DFT results

DFT-r2SCAN predicts that cubic BaO6SrTiZr (F-43m, cubic) has a calculated smallest direct gap of 2.844 eV.
PBE0@PBE gives PbBPF10 (P-62m) a calculated smallest direct gap of 9.029 eV.
DFT-HSE06 predicts that rhombohedral Al5As4P (R3m, rhombohedral) has a calculated smallest direct gap of 2.902 eV.
HSE06@PBE predicts that hexagonal GeO4Si (P63mc, hexagonal) has a calculated smallest direct gap of 6.229 eV.
PBE+D3(BJ) predicts that rhombohedral C6Si5Sn (R3, rhombohedral) (uniaxial strain ∥ [1-100]: -2.25%) has a calculated smallest direct gap of 2.493 eV.
DFT-PBEsol predicts that orthorhombic GeO8SiSn2 (Immm, orthorhombic) (+2% biaxial strain parallel to (001)) has a calculated smallest direct gap of 0.339 eV.
HSE06@PBE gives orthorhombic Au2S3 (Fdd2, orthorhombic) (remark: doubtful: the step to a band edge, which was taken from another method's bands, may not hold here) a calculated smallest direct gap of 0.892 eV.
GFN1-xTB (tight binding) gives trigonal GeSi (P3m1, trigonal) (uniaxial strain ∥ [11-20]: +2.4%) (remark: doubtful: the gap is so narrow that the bands may be crossed or inverted) a calculated smallest direct gap of 0.279 eV.
GW (G0W0 from PBEsol) gives monoclinic MoSTe (Cm, monoclinic) (uniaxial strain ∥ [001]: +1.5%) a calculated smallest direct gap of 1.204 eV.
DFT-PBE gives monoclinic Ge3Si4Sn (Cm, monoclinic) (uniaxial strain ∥ [010]: +0.8%) a calculated smallest direct gap of 0.161 eV.
DFT-HSE06 predicts that rhombohedral Al2AsP (R3m, rhombohedral) has a calculated smallest direct gap of 2.979 eV.
GW (G0W0 from PBEsol) gives tetragonal AlNbO4 (P-4m2, tetragonal) (at 10 gigapascals) a calculated smallest direct gap of 3.712 eV.
HSE03 predicts that InP (shear strain of +1.2% between the [110] and [001] directions) has a calculated smallest direct gap of 1.275 eV. Experimentally, unstrained InP (zincblende, F-43m) has a band gap of 1.34 eV (300 K, direct).
HSE06@PBE gives a two-dimensional crystal of CaH2O2 (+1.5% in-plane biaxial strain) a calculated smallest direct gap of 5.354 eV.
DFT-PBE gives orthorhombic KLaO6Zr2 (Pmm2, orthorhombic) a calculated smallest direct gap of 3.429 eV.
DFT-PBEsol gives tetragonal LaO6Sc2Y (P4/mmm, tetragonal) (lattice fixed to that of LaYTi2O6) a calculated smallest direct gap of 2.446 eV.
GW (G0W0 from PBE) gives cubic Li2S (-1% biaxial strain parallel to (001)) a calculated smallest direct gap of 6.138 eV.
PBE0@PBE predicts that CaMgTe4 (P21/c) has a calculated smallest direct gap of 2.864 eV.
HSE06@PBE predicts that rhombohedral AgCl2Li (R-3m, rhombohedral) (uniaxial strain ∥ [1-100]: -0.8%) has a calculated smallest direct gap of 4.587 eV.
GFN1-xTB (tight binding) predicts that a two-dimensional crystal of Se2Zr (lattice fixed to that of PtSe2) has a calculated smallest direct gap of 0.513 eV.
DFT-PBEsol predicts that orthorhombic Nb2O7Sr2 (Cmc21, orthorhombic) (-0.5% biaxial strain parallel to (100)) has a calculated smallest direct gap of 2.767 eV. As measured, unstrained Nb2O7Sr2 (layered perovskite, Cmc21) has a band gap of 4.0 eV.
DFT-PBE predicts that monoclinic Al5AsInSb5 (Cm, monoclinic) has a calculated smallest direct gap of 0.504 eV.
r²SCAN+D3(BJ) gives tetragonal O2SnZn (P4mm, tetragonal) a calculated smallest direct gap of 2.191 eV.
HSE03 gives orthorhombic Cd2MgSSe2 (Imm2, orthorhombic) (-2.4% biaxial strain parallel to (001)) a calculated smallest direct gap of 1.929 eV.
DFT-PBEsol gives tetragonal CaO9Sr2Ti3 (P4/mmm, tetragonal) a calculated smallest direct gap of 2.239 eV.
DFT-PBE gives cubic diamond (C) a calculated smallest direct gap of 5.588 eV. As measured, it has a smallest direct gap of 7.3 eV (ultraviolet reflectance with Kramers-Kronig analysis).
mBJ gives YLuAl2O6 (P-3m1) a calculated smallest direct gap of 5.803 eV.
optB88-vdW gives Ba2ZrPbO6 (Fm-3m) a calculated smallest direct gap of 2.281 eV.
HSE06@PBE gives otavite (CCdO3) (R-3c, rhombohedral) a calculated smallest direct gap of 5.493 eV.
PBEsol+D3(BJ) gives trigonal GeMg4O8Si (P3m1, trigonal) a calculated smallest direct gap of 4.056 eV.
rSCAN gives a two-dimensional crystal of As2O3 a calculated smallest direct gap of 4.609 eV.
DFT (LDA) gives a two-dimensional crystal of GaN a calculated smallest direct gap of 2.658 eV.